Compound, Space group, Case, Theory, Remark, Result, measured
O6 Te1 W1, "P4/mmm, no. 123", -, HSE06 hybrid DFT, -, calculated VBM–CBM gap 0.9 eV, -
Bi4 Si1 Te7, "P-3m1, no. 164", under biaxial strain of +1.5% in the (0001) plane, r2SCAN+rVV10, -, lattice strain perpendicular to the (0001) planes -1.611 %, -
Rh3Pt, I4/mmm, -, PET-OMat-S (machine-learned potential), -, ΔH_f 0.0 eV atom⁻¹, -
LaRuCrSi2, I-4m2, -, TPSS, doubtful: it includes the strain energy of another functional's geometry, ΔH_f -0.6 eV atom⁻¹, -
Sc6 Ti1 Zr1, "Pmm2, no. 25", -, MACE-MPA-0 (machine-learned potential), -, V/N 23 Å3/atom, -
Hf2NbTe6, C2/m, -, HSE06+D3(BJ), -, calculated VBM–CBM gap 0.0 eV, -
Hg5 S1 Te4, "Imm2, no. 44", -, r2SCAN meta-GGA, -, longest center-to-vertex distance in the Hg coordination polyhedron 2.877 Å, -
MoAsF6, R-3, -, PBEsol+DMFT, -, largest long-lived d-shell local moment in the paramagnetic state 2.888 μB; largest equal-time local magnetic moment of any d shell 2.979 μB, -
As6 Ba3 Hf1 Zr2, "C2/m, no. 12", -, GGA-PBEsol, -, V/N 26 Å3/atom, -
Co1 Mg4 S1 Te4, "I-4, no. 82", -, PET-OMat-S (machine-learned potential), -, V/N 30 Å3/atom, -
Ce1 Ga3 Ir1, "I4mm, no. 107", -, SevenNet-0 (machine-learned potential), doubtful: it relaxed to a cell whose proportions differ from the given one's by over 8%; without LO-TO splitting, highest-frequency Γ mode without LO–TO splitting 220 cm^-1, -
wurtzite MnTe, "P6₃mc, no. 186", under biaxial strain of +1% in the (10-10) plane, SevenNet-0 (machine-learned potential), not the ground state, V/N 33 Å3/atom, unstrained MnTe (P63/mmc): volume 25.25 Å³/atom (diffraction)
Co5 Fe4 Pd4, "I4/m, no. 87", -, EAM (force field), -, Voigt–Reuss–Hill shear modulus 45.81 GPa; Hill-averaged Young's modulus 125.9 GPa; elastic tensor component C11 197.8 GPa; elastic tensor component C12 141.7 GPa; elastic tensor component C13 157.5 GPa; elastic tensor component C33 199.1 GPa, -
Hf2W7, P-3m1, -3% biaxial strain in the (0001) plane, r2SCAN meta-GGA, -, lattice strain perpendicular to the (0001) planes 3.742 %, -
C4N5S3, P-1, -, optB86b-vdW, -, calculated VBM–CBM gap 0.0 eV, -
Cl2 F1 La1, "R3m, no. 160", +1% [1-100] uniaxial strain, rev-vdW-DF2, "doubtful: the pseudopotential, basis or grid may have caused an error", electron effective mass m* 2.24 mₑ, -
Co1 Fe3 Ni4, "C2/m, no. 12", -, MACE-MPA-0 (machine-learned potential), -, V/N 11 Å3/atom, -
Al2 S2 Se3, "Cm, no. 8", -, r2SCAN+D3(BJ), -, "calculated direct gap E_g,dir 2.364 eV", -
Al3 Cu1 Ir3, "R3m, no. 160", "(10-10)-plane biaxial strain: -3.6%, cell clamped out of plane", r2SCAN meta-GGA, -, mean density of states in a window of roughly ±0.2 eV centred on E_F 0.534 states/eV per atom; strain energy E_s 63.18 meV atom⁻¹; mean biaxial stress (tension positive) -21.92 GPa, -
Ca2MnS3, C2/m, at 4 GPa, GGA-PBEsol, -, calculated VBM–CBM gap 0.7 eV, -
In4AlN4Sb, R3m, -, optB88-vdW, -, mean density of states in a window of roughly ±0.2 eV centred on E_F 0.151 states/eV per atom, -
Cu2 Se3 Si1, "P2₁/c, no. 14", under biaxial strain of +0.75% in the (001) plane, GGA-PBEsol, -, reciprocal of the direction-averaged inverse hole effective mass 1.105 mₑ; strain energy E_s 0.581 meV atom⁻¹; mean biaxial stress (tension positive) 0.642 GPa, -
Cl6 Cs2 Na1 Ti1, "Fm-3m, no. 225", -, r2SCAN meta-GGA, -, spin polarization P close to the Fermi level 100 %; highest spin moment of any atom 0.885 μB, -
CaAgGa3, I4mm, -, GGA-PBEsol, -, theoretical density 6.033 g cm⁻³; average nearest-neighbour interatomic distance 2.685 Å; cell parameter a 4.152 Å; c-axis length 11.40 Å; mean bond length between the Ca site and its 16 nearest neighbours 3.360 Å, -
Mo1 S1 Se3 Ti1, "Pm, no. 6", -, MACE-MPA-0 (machine-learned potential), doubtful: it includes the strain energy of another functional's geometry, ΔH_f -0.8 eV atom⁻¹, -
O4 Se1 Te1, "Pmmn, no. 59", -, rev-vdW-DF2, -, V/N 15 Å3/atom, O4 Se1 Te1 (P1): volume 15.14 Å³/atom (diffraction)
Li1 O6 Sc1 Zr2, "R3, no. 146", -, N12-SX, -, V/N 12 Å3/atom, -
Ce2 S2 Te1, "P-3m1, no. 164", -, GGA-PBEsol, -, incompressibility 57 GPa, -
C4 O1 Sn5, "R-3m, no. 166", -, GGA-PBEsol, -, ΔH_f 0.7 eV atom⁻¹, -
Sb1 Sc1 Se3, -, "two-dimensional structure, biaxial in-plane strain ε = +1.6%", r2SCAN meta-GGA, -, reciprocal of the direction-averaged inverse hole effective mass 0.423 mₑ; strain energy E_s 4.229 meV atom⁻¹; mean in-plane stress (σ_xx + σ_yy)/2 (negative in compression) 1.595 N/m, -
Co1 Fe5 Zn2, "Pbam, no. 55", -, r2SCAN meta-GGA, -, theoretical density 8.139 g cm⁻³; average nearest-neighbour interatomic distance 2.539 Å; cell parameter a 5.108 Å; length of lattice vector b 10.22 Å; c-axis length 3.666 Å; mean bond length between the Zn site and its 12 nearest neighbours 2.567 Å, -
Mo1 N4 W3, "Fmm2, no. 42", -, SevenNet-l3i5 (machine-learned potential), -, V/N 10 Å3/atom, -